* LiCu2VO4 (No. 121): r2SCAN+U+rVV10 formation energy -1.71 eV/atom
* Ti4Mn2InAl (P-4m2), double counting: fixed, bands: pbesol, kelvin: 600: PBEsol+DMFT at 600 K with a fixed double counting, paramagnetic paramagnet's gap by DMFT 0.0 eV, lasting local moment by DMFT 1.54 μB, instantaneous local moment by DMFT 2.65 μB
* MoTcP2 (P63/mmc): DFT (r2SCAN) formation energy -0.61 eV/atom
* YCo4Al (No. 65): DFT (r2SCAN) largest atomic moment 1.85 μB, magnetisation 0.00 T, size of the spin polarisation at Fermi level 0.00 %, lead of parallel spins over the best other order -26 meV per magnetic atom [measured: YCo4Al (alloy, P6/mmm): ordered moment = 1 μB (for Co, 2 K, powder neutron diffraction); YCo4Al (alloy, P6/mmm): saturation moment per atom = 0.7 μB (4 K, magnetisation to 9 T)]
* Ca2VO4F (No. 15): DFT (r2SCAN) volume 14.4 Å³/atom
* InWN3 (No. 122): DFT (r2SCAN) computed least direct gap 2.21 eV
* MgRu2O5 (Cmcm): DFT (r2SCAN) largest atomic moment 1.04 μB, magnetisation 0.00 T, lead of parallel spins over the best other order -16 meV per magnetic atom
* BiInO2(21-30) surface (No. 194): r2SCAN+rVV10 work function 3.82 eV
* Sn2BiF (No. 190): r2SCAN+rVV10 magnetic moment 0.00 μB/atom
* Y3MnO6 (No. 2): r2SCAN+U formation energy -3.46 eV/atom
* Y2MgRuO6 (No. 14): DFT (r2SCAN) magnetic moment 0.00 μB/atom
* Nb8V10Sn5SbH2 (Pmmm): DFT (PBEsol) magnetic moment 0.00 μB/atom